Computed values

Compound & Symmetry & System & Theory & Remark & Cell volume per atom [Å³ per atom] & experiment \\
\hline
AlCuPt & Fmmm, orthorhombic & - & DFT (PBE) & - & 16.1 & - \\
ordered NbW$_{0.5}$Mo$_{0.5}$ & Pmm2, orthorhombic & at 16 GPa & WC & - & 15.6 & - \\
Au$_{2}$CuSn$_{3}$ & C2/m, monoclinic & +1% uniaxial strain along [010] & DFT (PBE) & - & 22.3 & - \\
AgGaHg$_{2}$Y$_{4}$ & R-3m, rhombohedral & - & DFT (PBEsol) & - & 23.7 & - \\
ordered Sn$_{0.5}$Ge$_{0.5}$O & Pmn2$_{1}$, orthorhombic & - & rev-vdW-DF2 & - & 18.1 & - \\
AlN$_{3}$ScY & P3m1, trigonal & - & PET-OMat-S (machine-learned potential) & - & 11.5 & - \\
As$_{3}$In$_{6}$P$_{2}$Sb & P3m1, trigonal & +2% biaxial strain in the (0001) plane & PET-OMAD-S (machine-learned potential) & - & 23.0 & - \\
FeNbO$_{6}$Pb$_{2}$ & P4/mmm, tetragonal & +1% uniaxial strain along [001] & SevenNet-0 (machine-learned potential) & not the ground state & 13.4 & - \\
CSi$_{7}$ & P-43m, cubic & - & DFT-LDA & - & 16.7 & - \\
O$_{3}$PbTe & P2$_{1}$/m, monoclinic & +2% uniaxial strain along [010] & DFT (r2SCAN) & - & 17.8 & unstrained O3PbTe (C2/c): volume = 17.79 Å³/atom (diffraction) \\
Mg$_{2}$Si & Fm-3m, cubic & - & PET-OMAD-S (machine-learned potential) & - & 21.1 & volume = 21.34 Å³/atom (diffraction) \\
Ge$_{2}$Mg$_{3}$N$_{6}$Si & C2/m, monoclinic & - & DFT (PBEsol) & - & 9.1 & - \\
Cd$_{7}$Pd$_{3}$ & Im-3m, cubic & - & DFT (r2SCAN) & - & 21.0 & - \\
HfO$_{8}$TiZr$_{2}$ & Cmm2, orthorhombic & +0.8% biaxial strain in the (001) plane & DFT (PBE) & - & 12.5 & - \\
NiPtSi$_{2}$ & Pmn2$_{1}$, orthorhombic & -0.8% biaxial strain in the (001) plane & DFT-LDA & - & 13.2 & - \\
PtPdNi2Ge4 & Pm & -3% uniaxial strain along [001] & MACE-MPA-0 (machine-learned potential) & - & 15.2 & - \\